Within PBEsol, Heusler LiAg₂In is found to have an atomic volume of 17.2 Å^3/atom. As measured, it has a volume of 17.72 Å³/atom (diffraction).